First-principles data

Formula & Space group & Case & Functional & Remark & Volume [Å³/atom] & experiment \\
\hline
trigonal WNbS2Te2 & P3m1 & - & r2SCAN+rVV10 & - & 22.6 & - \\
tetragonal tantalum sulfide (TaS) & I41md & - & HSE & - & 15.1 & - \\
trigonal Re3TiS5Te3 & P3m1 & - & rVV10 & - & 21.4 & - \\
trigonal silver aluminum sulfide (AgAlS2) & P3m1 & ε_biax = -1.5% in the (0001) plane & PET-MAD-S 1.6 (machine-learned potential) & - & 18.0 & unstrained AgAlS2 (P3m1): volume = 18.14 Å³/atom (diffraction) \\
tetragonal Au5AgGa intermetallic & P4/mmm & - & PET-OMAD-S (machine-learned potential) & - & 17.5 & - \\
BaPdIn2 & Cmcm & - & PET-MAD-S 1.6 (machine-learned potential) & - & 28.0 & - \\
tetragonal indium gallium sulfide (InGaS2) & I4/mcm & - & mBEEF & - & 23.5 & - \\
rhombohedral GaIn4As4Sb & R3m & - & r2SCAN+D4 & - & 28.3 & - \\
rhombohedral YCo2Zn intermetallic & R3m & - & HSE & doubtful & 17.9 & - \\
rhombohedral HgMg3Se2Te2 & R3m & - & TM & - & 29.8 & - \\
tetragonal copper aluminum sulfide (Cu3AlS4) & I-42m & - & GGA-PBEsol & - & 17.5 & - \\
hexagonal Ni2La2GeP & P-6m2 & - & DFT-LDA & - & 19.1 & - \\